Calculated properties

| Crystal | Symmetry | System | experiment | Functional | Result |
|---|---|---|---|---|---|
| zincochromite (zinc chromite) | - | AFM stacking of FM (001) layers | - | DFT-PBEsol | calculated smallest direct gap 1.227 eV |
| MgZnSe2 | R3m | at 6 GPa | - | PW91 | calculated smallest direct gap 1.986 eV |
| MgZnO2 | No. 156 | (0001) biaxial strain, ε = -0.75% | MgZnO2 (alloy, P63mc): band gap = 4.5 eV (film) | LDA (VWN) | calculated smallest direct gap 1.754 eV |
| manganese silicon nitride | No. 33 | - | - | PBE0 | calculated smallest direct gap 5.115 eV; largest spin moment on one atom 4.326 μB |
| KScTi2O6 | P4/mmm | - | - | DFT-r2SCAN | calculated smallest direct gap 2.275 eV |
| Sc5AlN6 | P-6m2 | - | - | DFT-HSE06 | calculated smallest direct gap 2.664 eV |
| InAlO3 | No. 9 | - | - | HSE06@PBE | calculated smallest direct gap 3.922 eV |
| Hf3ZrO8 | P-4m2 | +2.4% biaxial strain in the (001) plane | - | DFT-PBE | calculated smallest direct gap 3.985 eV |
| SnO2 | P3221 | - | SnO2 (rutile, P42/mnm): band gap = 3.5 eV | PBE+D3 | calculated smallest direct gap 1.833 eV |
| 14H-SiC | P3m1 | - | SiC (cubic, F-43m): smallest direct gap = 6.0 eV (300 K) | DFT-PBE | calculated smallest direct gap 2.903 eV |
| PbSiC2 | No. 156 | - | - | HSE06@PBE | calculated smallest direct gap 0.938 eV |
| Ga2AlPAs2 | No. 44 | uniaxial strain ε = +1.2% along [001] | - | HSE06@PBE | calculated smallest direct gap 1.763 eV |